DFT results

AgBe2AlO4 [P-3m1], temperature: 300 | Boltzmann equation in PET-MAD, on a structure that the potential relaxed and DFT didn't | coherence fraction κ_C/κ_L at room temperature (MLIP, BTE) 1.00 % | fraction of the scattering of heat-carrying phonons arising from four-phonon (4ph) processes at room temperature in a Boltzmann transport calculation with a machine learning interatomic potential (MLIP) 5.0 % | phonon mean free path at 50% cumulative lattice thermal conductivity at room temperature (BTE, machine-learning potential) 42.2 nm | κ_ph(300 K) along a from Boltzmann transport with a machine-learned force field 87.11 W/(m·K) | lattice thermal conductivity along the b axis at room temperature from the Boltzmann transport equation with a machine-learning potential 87.11 W/(m·K) | c-axis κ_lat at room temperature from Boltzmann transport with a machine-learned force field 22.31 W/(m·K)
Pb2Lu2O7 [Fd-3m], temperature: 300 | Boltzmann equation in PET-MAD, on a structure that the potential relaxed and DFT didn't | coherence fraction κ_C/κ_L at room temperature (MLIP, BTE) 17.08 % | fraction of the scattering of heat-carrying phonons arising from four-phonon (4ph) processes at room temperature in a Boltzmann transport calculation with a machine learning interatomic potential (MLIP) 8.2 % | phonon mean free path at 50% cumulative lattice thermal conductivity at room temperature (BTE, machine-learning potential) 26.9 nm | κ_ph(300 K) along a from Boltzmann transport with a machine-learned force field 3.19 W/(m·K) | lattice thermal conductivity along the b axis at room temperature from the Boltzmann transport equation with a machine-learning potential 3.19 W/(m·K) | c-axis κ_lat at room temperature from Boltzmann transport with a machine-learned force field 3.19 W/(m·K)
Cu3WO6 [Ia-3], temperature: 300 | Boltzmann equation in PET-MAD, on a structure that the potential relaxed and DFT didn't | coherence fraction κ_C/κ_L at room temperature (MLIP, BTE) 21.00 % | fraction of the scattering of heat-carrying phonons arising from four-phonon (4ph) processes at room temperature in a Boltzmann transport calculation with a machine learning interatomic potential (MLIP) 7.0 % | phonon mean free path at 50% cumulative lattice thermal conductivity at room temperature (BTE, machine-learning potential) 47.2 nm | κ_ph(300 K) along a from Boltzmann transport with a machine-learned force field 3.44 W/(m·K) | lattice thermal conductivity along the b axis at room temperature from the Boltzmann transport equation with a machine-learning potential 3.44 W/(m·K) | c-axis κ_lat at room temperature from Boltzmann transport with a machine-learned force field 3.44 W/(m·K)
Sm7Ir3O18 [P2_1/c], temperature: 300 | Boltzmann equation in PET-OMat, on a structure that the potential relaxed and DFT didn't | coherence fraction κ_C/κ_L at room temperature (MLIP, BTE) 28.66 % | fraction of the scattering of heat-carrying phonons arising from four-phonon (4ph) processes at room temperature in a Boltzmann transport calculation with a machine learning interatomic potential (MLIP) 5.2 % | phonon mean free path at 50% cumulative lattice thermal conductivity at room temperature (BTE, machine-learning potential) 20.9 nm | κ_ph(300 K) along a from Boltzmann transport with a machine-learned force field 1.70 W/(m·K) | lattice thermal conductivity along the b axis at room temperature from the Boltzmann transport equation with a machine-learning potential 1.60 W/(m·K) | c-axis κ_lat at room temperature from Boltzmann transport with a machine-learned force field 1.18 W/(m·K)
Cs2Cd3Te4 [Ibam], temperature: 300 | Boltzmann equation in PET-MAD, on a structure that the potential relaxed and DFT didn't | coherence fraction κ_C/κ_L at room temperature (MLIP, BTE) 22.92 % | fraction of the scattering of heat-carrying phonons arising from four-phonon (4ph) processes at room temperature in a Boltzmann transport calculation with a machine learning interatomic potential (MLIP) 20.0 % | phonon mean free path at 50% cumulative lattice thermal conductivity at room temperature (BTE, machine-learning potential) 9.4 nm | κ_ph(300 K) along a from Boltzmann transport with a machine-learned force field 0.45 W/(m·K) | lattice thermal conductivity along the b axis at room temperature from the Boltzmann transport equation with a machine-learning potential 0.46 W/(m·K) | c-axis κ_lat at room temperature from Boltzmann transport with a machine-learned force field 0.33 W/(m·K)
Cs8TlPb6BiO12 [R3], temperature: 300 | Boltzmann equation in PET-MAD, on a structure that the potential relaxed and DFT didn't | coherence fraction κ_C/κ_L at room temperature (MLIP, BTE) 33.43 % | fraction of the scattering of heat-carrying phonons arising from four-phonon (4ph) processes at room temperature in a Boltzmann transport calculation with a machine learning interatomic potential (MLIP) 10.1 % | phonon mean free path at 50% cumulative lattice thermal conductivity at room temperature (BTE, machine-learning potential) 20.0 nm | κ_ph(300 K) along a from Boltzmann transport with a machine-learned force field 0.61 W/(m·K) | lattice thermal conductivity along the b axis at room temperature from the Boltzmann transport equation with a machine-learning potential 0.61 W/(m·K) | c-axis κ_lat at room temperature from Boltzmann transport with a machine-learned force field 0.64 W/(m·K)
Hf3Co2CuSn2Sb [Imm2], temperature: 300 | Boltzmann equation in PET-MAD, on a structure that the potential relaxed and DFT didn't | coherence fraction κ_C/κ_L at room temperature (MLIP, BTE) 1.75 % | fraction of the scattering of heat-carrying phonons arising from four-phonon (4ph) processes at room temperature in a Boltzmann transport calculation with a machine learning interatomic potential (MLIP) 3.4 % | phonon mean free path at 50% cumulative lattice thermal conductivity at room temperature (BTE, machine-learning potential) 68.7 nm | κ_ph(300 K) along a from Boltzmann transport with a machine-learned force field 10.24 W/(m·K) | lattice thermal conductivity along the b axis at room temperature from the Boltzmann transport equation with a machine-learning potential 8.80 W/(m·K) | c-axis κ_lat at room temperature from Boltzmann transport with a machine-learned force field 10.56 W/(m·K)
ZnSnP2 [P-4m2], temperature: 300, grain: 20 | Boltzmann equation in PET-MAD, on a structure that the potential relaxed and DFT didn't | coherence fraction κ_C/κ_L at room temperature (MLIP, BTE) 0.06 % | fraction of the scattering of heat-carrying phonons arising from four-phonon (4ph) processes at room temperature in a Boltzmann transport calculation with a machine learning interatomic potential (MLIP) 17.4 % | phonon mean free path at 50% cumulative lattice thermal conductivity at room temperature (BTE, machine-learning potential) 370.5 nm | κ_ph(300 K) along a from Boltzmann transport with a machine-learned force field 45.16 W/(m·K) | lattice thermal conductivity along the b axis at room temperature from the Boltzmann transport equation with a machine-learning potential 45.16 W/(m·K) | c-axis κ_lat at room temperature from Boltzmann transport with a machine-learned force field 41.24 W/(m·K); vs expt.: ZnSnP2 (I-42d): thermal conductivity 4.2 W/(m K) (polycrystal, 300 K, flash thermal diffusivity)